We ran DFT (PBE) on AuCu2 (Fm-3m) and found that its V/N is 17.3 A^3/atom.

When hexagonal ReB2 (P63/mmc) (at 3 GPa) is calculated with DFT (PBEsol), the D(E) averaged from about 0.2 eV below to about 0.2 eV above EF is 0.210 states/eV per atom.

We ran DFT-LDA on Ag2KBN2 (#139) and found that its bulk modulus K is 95 GPa.

When ordered InGa0.5Al0.5Se3 (#187) is calculated with PBE+D3, the V/N is 25.1 A^3/atom.

We ran SevenNet-0 (machine-learned potential) on ordered Mg0.25Cd0.5Zn0.25S (#47) (3 GPa) and found that its V/N is 18.5 A^3/atom.

When ordered YGa0.5Al1.5N3 (#8) is calculated with PBE0@PBE, the theoretical smallest direct gap is 4.394 eV.

We ran GFN1-xTB (tight binding) on WZ InAs and found that its Voigt–Reuss–Hill shear modulus is 14.87 GPa, its Young's modulus (Voigt–Reuss–Hill average) is 40.79 GPa, its c11 is 73.61 GPa, its c12 is 44.10 GPa, its c13 is 37.64 GPa and its c33 is 90.81 GPa. Measurements on InAs (F-43m) find a Young's modulus of 74 GPa. Measurements on InAs (zincblende, F-43m) find a shear modulus of 31.4 GPa (isotropic polycrystal average).

When ordered Al2.5In0.5N2As (#8) ([001] axis strained uniaxially by +1.2%) is calculated with DFT (PBEsol), the V/N is 14.6 A^3/atom.

We ran DFT (PBEsol) on Ti2NbCo8Cu (Pmm2) (+1% biaxial strain in the (001) plane) and found that its theoretical electronic band gap is 0.00 eV.

We ran PBE+D3(BJ) on WMoS4 (P-6m2) (-2% biaxial strain in the (0001) plane) and found that its theoretical smallest direct gap is 1.794 eV. When unstrained WMoS4 (alloy, P63/mmc) is measured, the smallest direct gap is 1.92 eV (80 K, reflectance).

We ran GFN1-xTB (tight binding) on Ti4CuLiS8 (#216) ([111] axis strained uniaxially by -1%) and found that its theoretical electronic band gap is 0.00 eV.

We ran DFT (PBE) on Ni3PtGe2Si2 (#6) (-1% (001) biaxial strain) and found that its length of lattice vector a is 5.337 Å, its b-axis lattice constant is 3.458 Å, its unit-cell parameter c is 5.935 Å, its crystallographic density Dx is 8.681 g/cm3, its average nearest-neighbor distance is 2.349 Å and its shortest Si–X distance (X in the first shell) is 2.257 Å.

When NbBiSn2O6 (#25) is calculated with revPBE (remark: doubtful: it includes the strain energy of another functional's geometry), the heat of formation is -1.46 eV atom⁻¹.

When HfSiO4 (Cmmm) is calculated with BLYP, the V/N is 10.7 A^3/atom. Measurements on HfSiO4 (I41/amd) find a volume of 10.73 Å³/atom (diffraction).

When Al3PAsSb (#44) is calculated with PET-MAD-S 1.6+D3(BJ) (machine-learned potential), the heat of formation is -0.46 eV atom⁻¹.

When an isolated sheet of InSbSeTe2 (using the BiSbSeTe2 cell parameters) is calculated with DFT (PBE) (remark: doubtful), the ionization energy is 5.46 eV.

When SiC (#187) is calculated with DFT (PBE), the D(E) averaged from about 0.2 eV below to about 0.2 eV above EF is 0.283 states/eV per atom and the average vF is 10.80 10⁵ m/s.

When ordered Ba0.5Sr0.5TiO3 (#123) ([100] axis strained uniaxially by +1.2%) is calculated with RPBE, the CBM effective mass is 0.60 m_0.

When Zr2ScKO6 (#25) is calculated with LAK, the CBM effective mass is 0.83 m_0.

When HfZrC2 (R-3m) (-1% biaxial strain in the (0001) plane) is calculated with DFT (PBE), the lowest zone-center optical phonon frequency (negative if imaginary) is 161.1 cm⁻¹.

When cubic GaN (+1.2% (110) biaxial strain) is calculated with GFN1-xTB (tight binding), the V/N is 13.1 A^3/atom. When unstrained GaN (P63mc) is measured, the volume is 11.52 Å³/atom (diffraction).

We ran DFT (PBEsol) on alpha-NaS (P-62m) (+0.8% biaxial strain in the (0001) plane) and found that its CBM effective mass is 0.37 m_0.

We ran DFT (PBEsol) on polarite (PdBi) (-1.6% (100) biaxial strain) and found that its distance from Bi to its farthest first-shell neighbor is 3.151 Å and its strain component in the direction normal to (100) is 2.392 %.

When Ti2N2O (#36) (-0.75% (010) biaxial strain) is calculated with GLLB-SC (remark: doubtful), the harmonic mean of the directional hole effective masses is 2.832 m_0.

When Na2O (Pn-3m) is calculated with PET-MAD-S 1.6 (machine-learned potential), the c11 is 28.30 GPa, the c12 is 35.18 GPa and the c44 is 12.36 GPa.

We ran DFT-LDA on PbGe2 (#164) and found that its V/N is 26.7 A^3/atom.

We ran DFT (PBEsol) on ordered Hf0.25Zr0.75O2 (#25) and found that its length of lattice vector a is 3.579 Å, its b-axis lattice constant is 7.155 Å, its unit-cell parameter c is 5.165 Å, its crystallographic density Dx is 7.285 g/cm3, its average nearest-neighbor distance is 2.070 Å and its shortest Zr–X distance (X in the first shell) is 2.071 Å.

We ran PBE+D3(BJ) on AlB3N4 (#44) (0.5 GPa) (remark: doubtful) and found that its CBM effective mass is 0.92 m_0.

We ran r²SCAN+rVV10 on K2BaS2 (#164) ([11-20] axis strained uniaxially by +0.5%) and found that its CBM effective mass is 0.36 m_0.

When ordered Cd0.5Zn0.5O (#8) (-3% (001) biaxial strain) is calculated with DFT (r2SCAN), the V/N is 13.7 A^3/atom.

We ran DFT (PBEsol) on ordered PdCo3Ge0.5Si3.5 (#6) and found that its V/N is 12.3 A^3/atom.

When ordered Sc0.5In0.5N (#123) ([001] axis strained uniaxially by +3%) is calculated with PBE+D3(BJ)-ATM, the lowest zone-center optical phonon frequency (negative if imaginary) is 109.9 cm⁻¹.